Lu2Te3 (space group P21/m) was studied in vdW-DF2, where its energy of formation equals -1.30 eV/atom.

Hg₄MgSeTe₄ (space group R3m, rhombohedral) was studied in PET-OMAD-S (machine-learned potential), where its shear modulus (Hill average) equals 11.28 GPa, its Young's modulus (Hill average) equals 30.99 GPa, its elastic constant C11 equals 60.44 GPa, its elastic constant C12 equals 33.99 GPa, its elastic constant C13 equals 28.88 GPa and its elastic constant C33 equals 64.01 GPa.

Within DFT-r2SCAN, TaAu (space group Cmme) is found to have a density of 17.83 g/cm³, a mean distance to the nearest neighbour of 2.831 Å, a lattice constant a of 3.825 Å, a lattice constant b of 4.259 Å, a lattice constant c of 8.644 Å and a mean distance from the Ta site to its 12 nearest neighbours of 2.923 Å.

AlRhRuNb (space group I4̄m2, tetragonal) was studied in r2SCAN-L, where its density of states within about 0.2 eV of the Fermi level equals 0.394 states/eV per atom and its mean Fermi velocity equals 4.951 10⁵ m/s.

NbW₂ (space group Cmmm, orthorhombic) (on the lattice of W2Mo) was studied in DFT-r2SCAN, where its electron-phonon coupling constant λ equals 0.200 and its electrons' mean free path at 300 K equals 24.03 nm.

Within DFT-r2SCAN, Al₄MgY (space group F4̄3m, cubic) is found to have a density of 3.146 g/cm³, a mean distance to the nearest neighbour of 2.900 Å, a lattice constant a of 7.757 Å and a mean distance from the Mg site to its 16 nearest neighbours of 3.252 Å. Measurements on Al4MgY (MgZn2 type, P63/mmc) find a density of 3.48 g/cm³ (X-ray density, X-ray diffraction).

AlInBaGe₂ (space group P3m1, trigonal) was studied in DFT-HSE06 (remark: doubtful: it includes the strain energy of another functional's geometry), where its energy of formation equals -0.38 eV/atom.

Within DFT-PBEsol, LaYRhPd (space group Amm2) is found to have a volume of 22.2 Å³/atom.

HgTe (space group F-43m) (-0.5% uniaxial strain along [110]) was studied in DFT-r2SCAN, where its volume equals 35.5 Å³/atom. When unstrained HgTe (F-43m) is measured, the volume is 33.50 Å³/atom (diffraction).

Within optB88-vdW, Li₅RbH₄At₂ (space group C222, orthorhombic) is found to have a volume of 18.8 Å³/atom.

PtCo (space group Pmma, orthorhombic) was studied in HSEsol (remark: not the ground state), where its net moment equals 0.00 μB/atom. In experiments on PtCo (P4/mmm), the saturation moment per atom is 1.2 μB (magnetization).

TiW₂NbC₄ (space group Cmm2, orthorhombic) was studied in HSE12s+SOC, where its theoretical band gap equals 0.00 eV.